DFT results

DFT-r2SCAN gives ZnSnAsP (I2₁2₁2₁) an a-axis lattice thermal conductivity at 300 K (r2SCAN, phonon BTE) of 23.82 W/m·K, a lattice thermal cond. κ_latt ∥ b (T = 300 K, r2SCAN, Boltzmann eq.) of 25.03 W/m·K, a c-axis lattice thermal conductivity at 300 K from the Boltzmann transport equation with r2SCAN of 22.60 W/m·K, a mean free path above which phonons carry half of the heat at 300 K (Boltzmann transport, r²SCAN) of 683.0 nm, a r2SCAN-BTE orientationally averaged lattice thermal conductivity at 300 K in the isotopically pure limit of 24.61 W/m·K and a four-phonon scattering fraction for heat-carrying modes at 300 K from the Boltzmann transport equation with r2SCAN of 11.0 %. Measurements on ZnSnAsP (alloy, I-42d) find a thermal conductivity of 2.3 W/(m K) (300 K, flash thermal diffusivity).

r2SCAN+rVV10 gives BeGa2GeN4 (Pc) an a-axis lattice thermal conductivity at 300 K (r2SCAN, phonon BTE) of 74.76 W/m·K, a lattice thermal cond. κ_latt ∥ b (T = 300 K, r2SCAN, Boltzmann eq.) of 64.13 W/m·K, a c-axis lattice thermal conductivity at 300 K from the Boltzmann transport equation with r2SCAN of 74.34 W/m·K, a mean free path above which phonons carry half of the heat at 300 K (Boltzmann transport, r²SCAN) of 316.1 nm, a r2SCAN-BTE orientationally averaged lattice thermal conductivity at 300 K in the isotopically pure limit of 79.39 W/m·K and a four-phonon scattering fraction for heat-carrying modes at 300 K from the Boltzmann transport equation with r2SCAN of 1.7 %.

r2SCAN+rVV10 predicts that MgIn₂SnAs₄ (I4̄2m) has an a-axis lattice thermal conductivity at 300 K (r2SCAN, phonon BTE) of 12.66 W/m·K, a lattice thermal cond. κ_latt ∥ b (T = 300 K, r2SCAN, Boltzmann eq.) of 12.66 W/m·K, a c-axis lattice thermal conductivity at 300 K from the Boltzmann transport equation with r2SCAN of 12.52 W/m·K, a mean free path above which phonons carry half of the heat at 300 K (Boltzmann transport, r²SCAN) of 275.3 nm, a r2SCAN-BTE orientationally averaged lattice thermal conductivity at 300 K in the isotopically pure limit of 12.71 W/m·K and a Γ_4ph/Γ_total of heat-carrying phonons (r2SCAN+vdW, 300 K) of 14 %.

DFT-r2SCAN predicts that Y₃BiO₆ (R3̄) has an a-axis lattice thermal conductivity at 300 K (r2SCAN, phonon BTE) of 3.08 W/m·K, a lattice thermal cond. κ_latt ∥ b (T = 300 K, r2SCAN, Boltzmann eq.) of 3.08 W/m·K, a c-axis lattice thermal conductivity at 300 K from the Boltzmann transport equation with r2SCAN of 3.34 W/m·K, a mean free path above which phonons carry half of the heat at 300 K (Boltzmann transport, r²SCAN) of 22.4 nm, a r2SCAN-BTE orientationally averaged lattice thermal conductivity at 300 K in the isotopically pure limit of 3.16 W/m·K and a four-phonon scattering fraction for heat-carrying modes at 300 K from the Boltzmann transport equation with r2SCAN of 10.0 %.

DFT-r2SCAN gives boron carbide (B₄C) (Cm) an a-axis lattice thermal conductivity at 300 K (r2SCAN, phonon BTE) of 148.56 W/m·K, a lattice thermal cond. κ_latt ∥ b (T = 300 K, r2SCAN, Boltzmann eq.) of 152.75 W/m·K, a c-axis lattice thermal conductivity at 300 K from the Boltzmann transport equation with r2SCAN of 152.26 W/m·K, a mean free path above which phonons carry half of the heat at 300 K (Boltzmann transport, r²SCAN) of 393.8 nm, a r2SCAN-BTE orientationally averaged lattice thermal conductivity at 300 K in the isotopically pure limit of 176.29 W/m·K and a four-phonon scattering fraction for heat-carrying modes at 300 K from the Boltzmann transport equation with r2SCAN of 0.8 %. Experiment gives B4C (R-3m) a thermal conductivity of 27 W/(m K) (ceramic, 298 K, typical recommended value). Experiment gives B4C (rhombohedral, R-3m) a thermal conductivity of 29 W/(m K) (293 K).

DFT-r2SCAN predicts that Be₂SnGeP₄ (I4̄) has an a-axis lattice thermal conductivity at 300 K (r2SCAN, phonon BTE) of 41.44 W/m·K, a lattice thermal cond. κ_latt ∥ b (T = 300 K, r2SCAN, Boltzmann eq.) of 41.44 W/m·K, a c-axis lattice thermal conductivity at 300 K from the Boltzmann transport equation with r2SCAN of 35.66 W/m·K, a mean free path above which phonons carry half of the heat at 300 K (Boltzmann transport, r²SCAN) of 417.2 nm, a r2SCAN-BTE orientationally averaged lattice thermal conductivity at 300 K in the isotopically pure limit of 47.01 W/m·K and a four-phonon scattering fraction for heat-carrying modes at 300 K from the Boltzmann transport equation with r2SCAN of 5.3 %.

r2SCAN+rVV10 gives Mg₅Te₄S (I4̄m2) an a-axis lattice thermal conductivity at 300 K (r2SCAN, phonon BTE) of 8.63 W/m·K, a lattice thermal cond. κ_latt ∥ b (T = 300 K, r2SCAN, Boltzmann eq.) of 8.63 W/m·K, a c-axis lattice thermal conductivity at 300 K from the Boltzmann transport equation with r2SCAN of 5.59 W/m·K, a mean free path above which phonons carry half of the heat at 300 K (Boltzmann transport, r²SCAN) of 87.9 nm, a r2SCAN-BTE orientationally averaged lattice thermal conductivity at 300 K in the isotopically pure limit of 7.90 W/m·K and a four-phonon scattering fraction for heat-carrying modes at 300 K from the Boltzmann transport equation with r2SCAN of 16.0 %.

DFT-r2SCAN gives Cu2Ga2Se3S (C2) an a-axis lattice thermal conductivity at 300 K (r2SCAN, phonon BTE) of 7.33 W/m·K, a lattice thermal cond. κ_latt ∥ b (T = 300 K, r2SCAN, Boltzmann eq.) of 6.82 W/m·K, a c-axis lattice thermal conductivity at 300 K from the Boltzmann transport equation with r2SCAN of 6.71 W/m·K, a mean free path above which phonons carry half of the heat at 300 K (Boltzmann transport, r²SCAN) of 175.0 nm, a r2SCAN-BTE orientationally averaged lattice thermal conductivity at 300 K in the isotopically pure limit of 7.05 W/m·K and a four-phonon scattering fraction for heat-carrying modes at 300 K from the Boltzmann transport equation with r2SCAN of 12.6 %.

r2SCAN+rVV10 gives Si₂TeS₃ (P2₁) an a-axis lattice thermal conductivity at 300 K (r2SCAN, phonon BTE) of 0.91 W/m·K, a lattice thermal cond. κ_latt ∥ b (T = 300 K, r2SCAN, Boltzmann eq.) of 2.27 W/m·K, a c-axis lattice thermal conductivity at 300 K from the Boltzmann transport equation with r2SCAN of 3.44 W/m·K, a mean free path above which phonons carry half of the heat at 300 K (Boltzmann transport, r²SCAN) of 27.8 nm, a r2SCAN-BTE orientationally averaged lattice thermal conductivity at 300 K in the isotopically pure limit of 2.17 W/m·K and a four-phonon scattering fraction for heat-carrying modes at 300 K from the Boltzmann transport equation with r2SCAN of 12.9 %.

DFT-r2SCAN predicts that Pt2HfO6 (Pmn21) has an a-axis lattice thermal conductivity at 300 K (r2SCAN, phonon BTE) of 45.44 W/m·K, a lattice thermal cond. κ_latt ∥ b (T = 300 K, r2SCAN, Boltzmann eq.) of 17.16 W/m·K, a c-axis lattice thermal conductivity at 300 K from the Boltzmann transport equation with r2SCAN of 21.38 W/m·K, a mean free path above which phonons carry half of the heat at 300 K (Boltzmann transport, r²SCAN) of 93.7 nm, a r2SCAN-BTE orientationally averaged lattice thermal conductivity at 300 K in the isotopically pure limit of 28.22 W/m·K and a four-phonon scattering fraction for heat-carrying modes at 300 K from the Boltzmann transport equation with r2SCAN of 3.0 %.

DFT-r2SCAN predicts that M'-type dysprosium tantalate has an a-axis lattice thermal conductivity at 300 K (r2SCAN, phonon BTE) of 7.98 W/m·K, a lattice thermal cond. κ_latt ∥ b (T = 300 K, r2SCAN, Boltzmann eq.) of 5.10 W/m·K, a c-axis lattice thermal conductivity at 300 K from the Boltzmann transport equation with r2SCAN of 8.02 W/m·K, a mean free path above which phonons carry half of the heat at 300 K (Boltzmann transport, r²SCAN) of 30.3 nm, a r2SCAN-BTE orientationally averaged lattice thermal conductivity at 300 K in the isotopically pure limit of 7.11 W/m·K and a four-phonon scattering fraction for heat-carrying modes at 300 K from the Boltzmann transport equation with r2SCAN of 4.3 %.

DFT-r2SCAN gives ZnPbP₈ (P2₁/m) an a-axis lattice thermal conductivity at 300 K (r2SCAN, phonon BTE) of 2.82 W/m·K, a lattice thermal cond. κ_latt ∥ b (T = 300 K, r2SCAN, Boltzmann eq.) of 4.05 W/m·K, a c-axis lattice thermal conductivity at 300 K from the Boltzmann transport equation with r2SCAN of 5.36 W/m·K, a mean free path above which phonons carry half of the heat at 300 K (Boltzmann transport, r²SCAN) of 132.9 nm, a r2SCAN-BTE orientationally averaged lattice thermal conductivity at 300 K in the isotopically pure limit of 4.25 W/m·K and a four-phonon scattering fraction for heat-carrying modes at 300 K from the Boltzmann transport equation with r2SCAN of 6.5 %.

DFT-r2SCAN predicts that Ba₃LaAlGeO₈ (P2₁) has an a-axis lattice thermal conductivity at 300 K (r2SCAN, phonon BTE) of 1.13 W/m·K, a lattice thermal cond. κ_latt ∥ b (T = 300 K, r2SCAN, Boltzmann eq.) of 1.10 W/m·K, a c-axis lattice thermal conductivity at 300 K from the Boltzmann transport equation with r2SCAN of 0.91 W/m·K, a mean free path above which phonons carry half of the heat at 300 K (Boltzmann transport, r²SCAN) of 9.7 nm, a r2SCAN-BTE orientationally averaged lattice thermal conductivity at 300 K in the isotopically pure limit of 1.05 W/m·K and a four-phonon scattering fraction for heat-carrying modes at 300 K from the Boltzmann transport equation with r2SCAN of 20.7 %.

DFT-r2SCAN gives stannite copper cadmium germanium selenide (I4̄2m) an a-axis lattice thermal conductivity at 300 K (r2SCAN, phonon BTE) of 4.32 W/m·K, a lattice thermal cond. κ_latt ∥ b (T = 300 K, r2SCAN, Boltzmann eq.) of 4.32 W/m·K, a c-axis lattice thermal conductivity at 300 K from the Boltzmann transport equation with r2SCAN of 3.93 W/m·K, a mean free path above which phonons carry half of the heat at 300 K (Boltzmann transport, r²SCAN) of 143.3 nm, a r2SCAN-BTE orientationally averaged lattice thermal conductivity at 300 K in the isotopically pure limit of 4.23 W/m·K and a four-phonon scattering fraction for heat-carrying modes at 300 K from the Boltzmann transport equation with r2SCAN of 17.9 %.

r2SCAN+rVV10 gives MgHgZn₂Se₄ (I4̄2m) an a-axis lattice thermal conductivity at 300 K (r2SCAN, phonon BTE) of 2.58 W/m·K, a lattice thermal cond. κ_latt ∥ b (T = 300 K, r2SCAN, Boltzmann eq.) of 2.58 W/m·K, a c-axis lattice thermal conductivity at 300 K from the Boltzmann transport equation with r2SCAN of 1.97 W/m·K, a mean free path above which phonons carry half of the heat at 300 K (Boltzmann transport, r²SCAN) of 18.6 nm, a r2SCAN-BTE orientationally averaged lattice thermal conductivity at 300 K in the isotopically pure limit of 2.43 W/m·K and a four-phonon scattering fraction for heat-carrying modes at 300 K from the Boltzmann transport equation with r2SCAN of 26.0 %.

DFT-r2SCAN predicts that SnGe₂O₆ (Pbcn) has an a-axis lattice thermal conductivity at 300 K (r2SCAN, phonon BTE) of 17.08 W/m·K, a lattice thermal cond. κ_latt ∥ b (T = 300 K, r2SCAN, Boltzmann eq.) of 14.17 W/m·K, a c-axis lattice thermal conductivity at 300 K from the Boltzmann transport equation with r2SCAN of 17.28 W/m·K, a mean free path above which phonons carry half of the heat at 300 K (Boltzmann transport, r²SCAN) of 109.3 nm, a r2SCAN-BTE orientationally averaged lattice thermal conductivity at 300 K in the isotopically pure limit of 16.66 W/m·K and a four-phonon scattering fraction for heat-carrying modes at 300 K from the Boltzmann transport equation with r2SCAN of 1.9 %.

DFT-r2SCAN predicts that CsHgSbTe₃ (Pmn2₁) has an a-axis lattice thermal conductivity at 300 K (r2SCAN, phonon BTE) of 0.24 W/m·K, a lattice thermal cond. κ_latt ∥ b (T = 300 K, r2SCAN, Boltzmann eq.) of 0.23 W/m·K, a c-axis lattice thermal conductivity at 300 K from the Boltzmann transport equation with r2SCAN of 0.27 W/m·K, a mean free path above which phonons carry half of the heat at 300 K (Boltzmann transport, r²SCAN) of 20.2 nm, a r2SCAN-BTE orientationally averaged lattice thermal conductivity at 300 K in the isotopically pure limit of 0.25 W/m·K and a four-phonon scattering fraction for heat-carrying modes at 300 K from the Boltzmann transport equation with r2SCAN of 16.0 %.

r2SCAN+D4 gives pyrophyllite dehydroxylate (Al₂Si₄O₁₁) an a-axis lattice thermal conductivity at 300 K (r2SCAN, phonon BTE) of 10.68 W/m·K, a lattice thermal cond. κ_latt ∥ b (T = 300 K, r2SCAN, Boltzmann eq.) of 10.71 W/m·K, a c-axis lattice thermal conductivity at 300 K from the Boltzmann transport equation with r2SCAN of 1.76 W/m·K, a four-phonon scattering fraction for heat-carrying modes at 300 K from the Boltzmann transport equation with r2SCAN of 22.6 %, a mean free path above which phonons carry half of the heat at 300 K (Boltzmann transport, r²SCAN) of 9.4 nm and a r2SCAN-BTE orientationally averaged lattice thermal conductivity at 300 K in the isotopically pure limit of 8.04 W/m·K.

r2SCAN+rVV10 predicts that InGa₃S₄ (Cmce) has an a-axis lattice thermal conductivity at 300 K (r2SCAN, phonon BTE) of 17.03 W/m·K, a lattice thermal cond. κ_latt ∥ b (T = 300 K, r2SCAN, Boltzmann eq.) of 16.37 W/m·K, a c-axis lattice thermal conductivity at 300 K from the Boltzmann transport equation with r2SCAN of 1.98 W/m·K, a mean free path above which phonons carry half of the heat at 300 K (Boltzmann transport, r²SCAN) of 135.2 nm, a r2SCAN-BTE orientationally averaged lattice thermal conductivity at 300 K in the isotopically pure limit of 12.04 W/m·K and a four-phonon scattering fraction for heat-carrying modes at 300 K from the Boltzmann transport equation with r2SCAN of 8.0 %.

DFT-r2SCAN gives α-boron trioxide (P3₁21) an a-axis lattice thermal conductivity at 300 K (r2SCAN, phonon BTE) of 10.98 W/m·K, a lattice thermal cond. κ_latt ∥ b (T = 300 K, r2SCAN, Boltzmann eq.) of 10.98 W/m·K, a c-axis lattice thermal conductivity at 300 K from the Boltzmann transport equation with r2SCAN of 5.08 W/m·K, a mean free path above which phonons carry half of the heat at 300 K (Boltzmann transport, r²SCAN) of 13.9 nm, a r2SCAN-BTE orientationally averaged lattice thermal conductivity at 300 K in the isotopically pure limit of 9.35 W/m·K and a four-phonon scattering fraction for heat-carrying modes at 300 K from the Boltzmann transport equation with r2SCAN of 13.2 %. In the lab, B2O3 (amorphous) shows a thermal conductivity of 0.58 W/(m K) (300 K) and a thermal conductivity of 0.52 W/(m K) (298 K, hot-wire).

DFT-r2SCAN predicts that scheelite-type lutetium orthovanadate has an a-axis lattice thermal conductivity at 300 K (r2SCAN, phonon BTE) of 6.73 W/m·K, a lattice thermal cond. κ_latt ∥ b (T = 300 K, r2SCAN, Boltzmann eq.) of 6.73 W/m·K, a c-axis lattice thermal conductivity at 300 K from the Boltzmann transport equation with r2SCAN of 5.42 W/m·K, a mean free path above which phonons carry half of the heat at 300 K (Boltzmann transport, r²SCAN) of 34.2 nm, a r2SCAN-BTE orientationally averaged lattice thermal conductivity at 300 K in the isotopically pure limit of 6.30 W/m·K and a four-phonon scattering fraction for heat-carrying modes at 300 K from the Boltzmann transport equation with r2SCAN of 2.9 %. In the lab, LuVO4 (zircon type, I41/amd) shows a thermal conductivity of 9.77 W/(m K) (along c).

DFT-r2SCAN predicts that Rb₂GaAlSn₄ (P2₁) has an a-axis lattice thermal conductivity at 300 K (r2SCAN, phonon BTE) of 1.00 W/m·K, a lattice thermal cond. κ_latt ∥ b (T = 300 K, r2SCAN, Boltzmann eq.) of 0.71 W/m·K, a c-axis lattice thermal conductivity at 300 K from the Boltzmann transport equation with r2SCAN of 0.97 W/m·K, a mean free path above which phonons carry half of the heat at 300 K (Boltzmann transport, r²SCAN) of 23.1 nm, a r2SCAN-BTE orientationally averaged lattice thermal conductivity at 300 K in the isotopically pure limit of 0.90 W/m·K and a four-phonon scattering fraction for heat-carrying modes at 300 K from the Boltzmann transport equation with r2SCAN of 10.0 %.

DFT-r2SCAN gives ZnAl₂SiN₄ (Pmc2₁) an a-axis lattice thermal conductivity at 300 K (r2SCAN, phonon BTE) of 58.39 W/m·K, a lattice thermal cond. κ_latt ∥ b (T = 300 K, r2SCAN, Boltzmann eq.) of 54.79 W/m·K, a c-axis lattice thermal conductivity at 300 K from the Boltzmann transport equation with r2SCAN of 51.62 W/m·K, a mean free path above which phonons carry half of the heat at 300 K (Boltzmann transport, r²SCAN) of 384.7 nm, a r2SCAN-BTE orientationally averaged lattice thermal conductivity at 300 K in the isotopically pure limit of 57.57 W/m·K and a four-phonon scattering fraction for heat-carrying modes at 300 K from the Boltzmann transport equation with r2SCAN of 2.2 %.

r2SCAN+rVV10 gives Rb2Na2Sn2Sb2BrCl (P-3m1) an a-axis lattice thermal conductivity at 300 K (r2SCAN, phonon BTE) of 1.48 W/m·K, a lattice thermal cond. κ_latt ∥ b (T = 300 K, r2SCAN, Boltzmann eq.) of 1.48 W/m·K, a c-axis lattice thermal conductivity at 300 K from the Boltzmann transport equation with r2SCAN of 0.78 W/m·K, a mean free path above which phonons carry half of the heat at 300 K (Boltzmann transport, r²SCAN) of 11.3 nm, a r2SCAN-BTE orientationally averaged lattice thermal conductivity at 300 K in the isotopically pure limit of 1.26 W/m·K and a four-phonon scattering fraction for heat-carrying modes at 300 K from the Boltzmann transport equation with r2SCAN of 15.7 %.

r2SCAN+rVV10 gives Rb₃Ag₂GaS₄ (P2₁/c) an a-axis lattice thermal conductivity at 300 K (r2SCAN, phonon BTE) of 0.45 W/m·K, a lattice thermal cond. κ_latt ∥ b (T = 300 K, r2SCAN, Boltzmann eq.) of 0.40 W/m·K, a c-axis lattice thermal conductivity at 300 K from the Boltzmann transport equation with r2SCAN of 0.47 W/m·K, a mean free path above which phonons carry half of the heat at 300 K (Boltzmann transport, r²SCAN) of 14.7 nm, a r2SCAN-BTE orientationally averaged lattice thermal conductivity at 300 K in the isotopically pure limit of 0.45 W/m·K and a four-phonon scattering fraction for heat-carrying modes at 300 K from the Boltzmann transport equation with r2SCAN of 15.3 %.

DFT-r2SCAN predicts that Mg4HgCd3Zn4As8 (C2/c) has an a-axis lattice thermal conductivity at 300 K (r2SCAN, phonon BTE) of 0.54 W/m·K, a lattice thermal cond. κ_latt ∥ b (T = 300 K, r2SCAN, Boltzmann eq.) of 0.55 W/m·K, a c-axis lattice thermal conductivity at 300 K from the Boltzmann transport equation with r2SCAN of 0.46 W/m·K, a mean free path above which phonons carry half of the heat at 300 K (Boltzmann transport, r²SCAN) of 30.3 nm, a r2SCAN-BTE orientationally averaged lattice thermal conductivity at 300 K in the isotopically pure limit of 0.52 W/m·K and a four-phonon scattering fraction for heat-carrying modes at 300 K from the Boltzmann transport equation with r2SCAN of 16.8 %.

DFT-r2SCAN gives Cs4CdGa12Sb6P4 (R-3) an a-axis lattice thermal conductivity at 300 K (r2SCAN, phonon BTE) of 1.45 W/m·K, a lattice thermal cond. κ_latt ∥ b (T = 300 K, r2SCAN, Boltzmann eq.) of 1.45 W/m·K, a c-axis lattice thermal conductivity at 300 K from the Boltzmann transport equation with r2SCAN of 1.45 W/m·K, a mean free path above which phonons carry half of the heat at 300 K (Boltzmann transport, r²SCAN) of 77.5 nm, a r2SCAN-BTE orientationally averaged lattice thermal conductivity at 300 K in the isotopically pure limit of 1.45 W/m·K and a four-phonon scattering fraction for heat-carrying modes at 300 K from the Boltzmann transport equation with r2SCAN of 6.1 %.

r2SCAN+rVV10 gives In₃GaSb₄ (I4̄2m) an a-axis lattice thermal conductivity at 300 K (r2SCAN, phonon BTE) of 11.94 W/m·K, a lattice thermal cond. κ_latt ∥ b (T = 300 K, r2SCAN, Boltzmann eq.) of 11.94 W/m·K, a c-axis lattice thermal conductivity at 300 K from the Boltzmann transport equation with r2SCAN of 10.81 W/m·K, a mean free path above which phonons carry half of the heat at 300 K (Boltzmann transport, r²SCAN) of 253.8 nm, a r2SCAN-BTE orientationally averaged lattice thermal conductivity at 300 K in the isotopically pure limit of 11.62 W/m·K and a four-phonon scattering fraction for heat-carrying modes at 300 K from the Boltzmann transport equation with r2SCAN of 19.7 %.

DFT-r2SCAN predicts that monoclinic palladium diselenide has an a-axis lattice thermal conductivity at 300 K (r2SCAN, phonon BTE) of 8.51 W/m·K, a lattice thermal cond. κ_latt ∥ b (T = 300 K, r2SCAN, Boltzmann eq.) of 4.92 W/m·K, a c-axis lattice thermal conductivity at 300 K from the Boltzmann transport equation with r2SCAN of 10.96 W/m·K, a mean free path above which phonons carry half of the heat at 300 K (Boltzmann transport, r²SCAN) of 47.6 nm, a r2SCAN-BTE orientationally averaged lattice thermal conductivity at 300 K in the isotopically pure limit of 8.61 W/m·K and a four-phonon scattering fraction for heat-carrying modes at 300 K from the Boltzmann transport equation with r2SCAN of 8.0 %. In experiments on PdSe2 (Pbca), the thermal conductivity is 9.4 W/(m K) (nanostructure, 9.6 nm, in the basal plane, 295 K, suspended thermal bridge).

DFT-r2SCAN predicts that Cu₂ZnSiTe₃S (Cm) has an a-axis lattice thermal conductivity at 300 K (r2SCAN, phonon BTE) of 6.06 W/m·K, a lattice thermal cond. κ_latt ∥ b (T = 300 K, r2SCAN, Boltzmann eq.) of 6.51 W/m·K, a c-axis lattice thermal conductivity at 300 K from the Boltzmann transport equation with r2SCAN of 5.89 W/m·K, a mean free path above which phonons carry half of the heat at 300 K (Boltzmann transport, r²SCAN) of 113.1 nm, a r2SCAN-BTE orientationally averaged lattice thermal conductivity at 300 K in the isotopically pure limit of 6.17 W/m·K and a four-phonon scattering fraction for heat-carrying modes at 300 K from the Boltzmann transport equation with r2SCAN of 11.7 %.

DFT-r2SCAN gives Cs₆Rb₂HfSnO₈ (Pc) an a-axis lattice thermal conductivity at 300 K (r2SCAN, phonon BTE) of 0.54 W/m·K, a lattice thermal cond. κ_latt ∥ b (T = 300 K, r2SCAN, Boltzmann eq.) of 0.53 W/m·K, a c-axis lattice thermal conductivity at 300 K from the Boltzmann transport equation with r2SCAN of 0.59 W/m·K, a mean free path above which phonons carry half of the heat at 300 K (Boltzmann transport, r²SCAN) of 11.2 nm, a r2SCAN-BTE orientationally averaged lattice thermal conductivity at 300 K in the isotopically pure limit of 0.55 W/m·K and a four-phonon scattering fraction for heat-carrying modes at 300 K from the Boltzmann transport equation with r2SCAN of 18.0 %.

r2SCAN+rVV10 gives AgCuGa₂Te₂Se₂ (C2) an a-axis lattice thermal conductivity at 300 K (r2SCAN, phonon BTE) of 2.20 W/m·K, a lattice thermal cond. κ_latt ∥ b (T = 300 K, r2SCAN, Boltzmann eq.) of 1.92 W/m·K, a c-axis lattice thermal conductivity at 300 K from the Boltzmann transport equation with r2SCAN of 2.30 W/m·K, a mean free path above which phonons carry half of the heat at 300 K (Boltzmann transport, r²SCAN) of 61.5 nm, a r2SCAN-BTE orientationally averaged lattice thermal conductivity at 300 K in the isotopically pure limit of 2.22 W/m·K and a four-phonon scattering fraction for heat-carrying modes at 300 K from the Boltzmann transport equation with r2SCAN of 19.9 %.